Simulation summary

Calculations on Bi2Sc3Se in #71 (lattice fixed to that of Sc3Sb2Se) with r²SCAN yield an average DOS within approximately ±0.2 eV of the Fermi level of 0.392 states/eV per atom.
Calculations on O6Pb2SbY in #12 with SevenNet-0 (machine-learned potential) yield an E_f of -1.91 eV atom⁻¹.
Calculations on Li2TlAsS4 in I-42m with GGA-PBEsol (remark: doubtful) yield a hole conductivity effective mass (directional harmonic mean) of 0.693 mₑ.
Calculations on NbO8ScSi2 in #82 with r²SCAN+rVV10 yield an atomic volume of 9.3 A^3/atom.
With MS0, we obtain for Pb3S3Se2Sn2 in #160 (under 1 GPa) an atomic volume of 26.3 A^3/atom.
With MACE-MPA-0 (machine-learned potential), we obtain for SrMgTaPt2 in I-4m2 a lowest zone-centre optic mode frequency (negative when imaginary) of 78.74 cm-1.
With r²SCAN+rVV10, we obtain for PSi in #12 an atomic volume of 20.7 A^3/atom. Experiment gives PSi (Cmc21) a volume of 20.64 Å³/atom (293 K, diffraction).
Calculations on SiTi in #63 with rSCAN (remark: doubtful: it includes the strain energy of another functional's geometry) yield an E_f of -0.80 eV atom⁻¹. In experiments on SiTi (orthorhombic, Pnma), the formation enthalpy is -39.2 kcal/mol.
Calculations on Se4Sn7Te3 in #160 with MACE-MPA-0 (machine-learned potential) (remark: without LO-TO splitting) yield an ω_max(Γ) of 149 cm-1.
With PET-OMat-S (machine-learned potential), we obtain for As3Ga3In2Sb2 in #160 an atomic volume of 28.7 A^3/atom.
Calculations on Bi2O6S in #15 with MACE-MPA-0+D3(BJ) (machine-learned potential) yield a lowest zone-centre optic mode frequency (negative when imaginary) of 62.95 cm-1.
Calculations on Ag2SSe3SiZn in #8 ((100) in-plane biaxial strain of -2.4%) with r²SCAN yield a lowest zone-centre optic mode frequency (negative when imaginary) of 37.09 cm-1.
Calculations on AuNb7 in #123 with r²SCAN yield a length of lattice vector a of 6.520 Å, a c of 3.370 Å, a density of 9.824 g/cm³, an average nearest-neighbor distance ⟨d_NN⟩ of 2.834 Å, a shortest Au–neighbor distance in the first coordination shell of 2.897 Å and a maximum first-shell Au–neighbour separation r_max of 3.370 Å.
With PET-OMat-S (machine-learned potential), we obtain for SbScSe in #139 an atomic volume of 23.5 A^3/atom.
With r²SCAN, we obtain for ScAlB4 in Pmmm an average DOS within approximately ±0.4 eV of the Fermi level of 0.198 states/eV per atom, a G_VRH of 150.0 GPa, a polycrystalline Young's modulus (Hill) of 360.2 GPa, a largest normal-mode wavenumber at the simulation cell's Brillouin-zone center of 964.4 cm-1, an enthalpy of mixing ΔH_mix from the P6/mmm end members ScB2 and AlB2 of -8.295 meV per atom and a polycrystalline Poisson's ratio ν (Hill average) of 0.200.
With PET-MAD-S 1.6 (machine-learned potential), we obtain for Be2Zn3Se4Te in R3m an E_f of -0.78 eV atom⁻¹.